r2SCAN predicts that BeHgS₂ (P-4m2) (ε_[001] = -0.75%, uniaxial) has a mean transverse normal strain of 0.305 %. r2SCAN gives KLuSe₂ (P-3m1) ((10-10) in-plane biaxial strain of -2%) an energy relative to the unstrained structure of 6.429 meV/atom and a direction-averaged in-plane stress σ_ip (positive for tension) of -1.877 GPa. HSE06 gives Ba₂FeLi (R3m) a net spin moment of 0.00 μB per atom. PBEsol predicts that LaTlSe₂ (R-3m) has an elastic-constant Debye temperature T_D of 186.1 K. r2SCAN gives Rb₂AgRhH₆ (P-3m1) ((0001) in-plane biaxial strain of -3%) a minimum optical phonon frequency ω_min at the Γ point (imaginary modes negative) of 27.81 cm^-1, a mean high-frequency relative permittivity of 3.532, a n_avg (long-wavelength limit, mean over directions) of 1.879 and an extraordinary minus ordinary refractive index of 0.393. MS-B86bl predicts that GeSi3 (Cc) (+3% uniaxial strain along [100], other dimensions held) has a calculated band-gap energy of 0.00 eV. PET-MAD-S 1.6 (machine-learned potential) predicts that Nb₂Pt (I4/mcm) has a minimum optical phonon frequency ω_min at the Γ point (imaginary modes negative) of 89.16 cm^-1. LDA predicts that CaF2-type cobalt disilicide (+2.25% [110]/[001] shear strain) has a minimum optical phonon frequency ω_min at the Γ point (imaginary modes negative) of 339.4 cm^-1. PBEsol gives GaB₂P₂Sb (P3m1) (under 5 GPa pressure) (remark: without LO-TO splitting) a highest optical phonon frequency at Γ of 748 cm^-1. HISS+SOC predicts that FrK3Cl4 (Cmmm) has a minimum optical phonon frequency ω_min at the Γ point (imaginary modes negative) of 42.35 cm^-1. mBEEF gives Cd₅HgSe₆ (P31m) a calculated minimum direct energy gap of 0.926 eV. PET-MAD-S 1.6 (machine-learned potential) gives wurtzite-derived zinc silicon nitride a V/N of 10.3 Å3/atom. BEEF-vdW predicts that Cd₂HgAsI₃ (Pm) has an electron effective mass of 0.15 m₀. revTPSS gives WC-type molybdenum mononitride (P-6m2) a V/N of 10.1 Å3/atom. In the lab, MoN (P63mc) shows a volume of 10.01 Å³/atom (diffraction). SCAN gives La₂InSn (P4/mmm) a D(E) averaged from about 0.2 eV below to about 0.2 eV above E_F of 0.768 states/eV per atom and an average band velocity magnitude at E_F of 3.349 10⁵ m/s. PBEsol gives GaAl₅As₆ (C222) a polycrystalline shear modulus in the Voigt-Reuss-Hill approximation of 39.89 GPa, an E_Hill of 101.0 GPa, a Poisson's ratio (Hill) of 0.266, an empirically estimated Vickers hardness of 6.023 GPa and a speed of sound (longitudinal, polycrystalline) of 5.621 km/s.